First-principles data

| Compound | Symmetry | System | Method | Calculated E_gap [eV] | expt. |
|---|---|---|---|---|---|
| monoclinic Ir₂SbAsSe₂ | P2₁ | -2.25% uniaxial strain parallel to [001] | DFT-HSE06 | 1.74 | - |
| CaSnTe2 | P4/mmm | - | DFT-PBEsol | 0.21 | - |
| tetragonal Zn₄Si | I4̄2m | - | DFT (LDA) | 0.00 | - |
| trigonal PbAg₂S₂ | P3̄m1 | in the unit cell of BaAg₂S₂ | M08-SO | 2.94 | - |
| trigonal In₄Sb₂S₃ | P3̄m1 | - | HSE06+D3(BJ) | 0.00 | - |
| cubic perovskite BaMoO₃ | - | +1% uniaxial deformation along [001], cell otherwise fixed | WC | 0.00 | - |
| zinc-blende MgTe | - | +2% uniaxial deformation along [001], cell otherwise fixed | GW (G0W0 from r2SCAN) | 3.90 | unstrained MgTe (F-43m): band gap = 3.67 eV (2 K) |
| tetragonal Na₂CdO₂ | I4/mmm | - | r2SCAN+rVV10 | 1.62 | - |
| hexagonal YTaN₂ | P6₃/mmc | in the unit cell of ScTaN₂ | r2SCAN+SOC | 0.00 | - |
| rhombohedral ordered ZnSe₀.₅Te₀.₅ | R3m | +2% (0001) biaxial strain | GLLB-SC | 1.13 | unstrained ZnSe0.5Te0.5 (alloy, F-43m): band gap = 2.3 eV |
| rhombohedral PbSc₂RuO₆ | R3 | - | r2SCAN+rVV10 | 0.00 | - |
| tetragonal Ba₄CdTe₅ | I4/mmm | - | DFT-PBEsol | 0.80 | - |